- TiSnSe4 in P3m1, Bi_Ti defect, site fraction 1/4: PBE+D3(BJ) lattice constant a 3.788 Å, lattice constant c 11.70 Å, mean distance from the doped site to its 6 nearest neighbours 2.822 Å, change in volume per atom 2.973 %
- Nb2O5 in Pmmn, (010) facet, 6.4 Å slab: GGA-PBEsol electron affinity 4.02 eV [experiment: Nb2O5 (phase not stated): electron affinity 4.25 eV]
- Cs2MnF6 in Fm-3m: GGA-PBEsol lattice constant a 8.882 Å, density 4.121 g/cm³, mean distance to the nearest neighbour 2.115 Å, mean distance from F to its nearest neighbour 1.815 Å [experiment: a = 8.92 Å (powder, Debye-Scherrer X-ray diffraction), density 4.068 g/cm³ (K2PtCl6 type, X-ray density)]
- MgSiTe3 in R3m, 2D form, layer number N = 1: rVV10 mean distance to the nearest neighbour 2.820 Å, height between the outermost atoms 7.085 Å, lattice constant a 3.965 Å
- Fe2CoPdNi4 in Pmmm, neutral Ni vacancy (site 1 of 3), 32-atom cell, from the pure elements: GGA-PBEsol formation energy 1.97 eV
- Ta2NbN3 in P-62m, (10-10) facet, 18.0 Å slab: GGA-PBEsol surface energy 3.53 J/m2
- In2TeSe in P63mc, sheet, 1 layer: HSE06@PBE (remark: doubtful) ionization potential 5.71 eV
- YTaO4 in P21: r2SCAN+D3(BJ)-ATM electron effective mass 1.41 m_e
- Co3NiSi8 in Pm-3m: PW91 (remark: doubtful) density of states within about 0.4 eV of the Fermi level 0.289 states/eV per atom
- PbCaZrTiO6 in I-4: r²SCAN (remark: doubtful: the cell and its end members may not have kept one structure) energy of mixing from PbCaTi2O6 and PbCaZr2O6 in the I-42m structure 4.513 meV/atom
- Mo2SeTe3 in Pm: PBE+D3(BJ) theoretical band gap 0.00 eV
- wurtzite CdSe in P63mc, (11-20) surface, 8.6 Å film: GGA-PBE electron affinity 4.20 eV [experiment: CdSe (P63mc): electron affinity 4.95 eV (approximate value)]
- W2Ge3 in I4/mmm, neutral V_W defect, 25 atoms per supercell: GGA-PBE density of states within about 0.4 eV of the Fermi level 0.547 states/eV per atom
- Ga2NAs, thin film exposing the (11-20) face, thickness: approx. 7 Å, indexing: ordered cell, substitution: P for outermost As: WC ionization potential 5.09 eV
- Al2InGa3Sb6 in Cm, (010) facet, 6.6 Å slab: HSE03 electron affinity 4.57 eV
- ordered Hf0.5Ti0.5Si2 in F222, neutral V_Si defect (next to 3 Hf, 9 Si and 2 Ti), 36-atom supercell, referenced to the pure elements: PET-MAD-S 1.6 (machine-learned potential) formation energy 1.90 eV
- ordered NiGe0.5Si0.5 in Pmc21, (010) facet, 11.2 Å slab: GGA-PBEsol work function 4.47 eV
- CdHgS2 in Pmn21, (110) surface, 14.6 Å film: PBE+D3(BJ) (remark: doubtful: it includes the strain energy of another functional's geometry) surface energy 0.40 J/m2
- beta-Si3N4, (0001) facet, 7.3 Å slab: GGA-PBE electron affinity 3.91 eV [experiment: Si3N4 (amorphous): electron affinity 2.1 eV]
- Heusler LiAg2In in Fm-3m, neutral V_In defect, 32-atom supercell, referenced to the pure elements: r²SCAN formation energy 1.52 eV
- NaNCO in R3m: LDA lattice constant a 3.462 Å, lattice constant c 14.95 Å, density 2.086 g/cm³, mean distance to the nearest neighbour 1.488 Å, shortest distance between two atoms 1.183 Å [experiment: a = 3.576, c = 15.1 Å, density 1.937 g/cm³ (F5_1 type)]
- Hg2AsI in R3m, Ge_As defect, site fraction 1/7: GGA-PBEsol density of states within about 0.4 eV of the Fermi level 0.116 states/eV per atom
- α-GeSe in Pnma, 2D form, layer count 3: HSE06@PBE electron affinity 3.40 eV [experiment: GeSe (Pnma): electron affinity 4.27 eV (ionisation energy less the band gap)]
- Ni3Sn4 in C2/m, (001) surface, 9.9 Å film: LDA work function 4.57 eV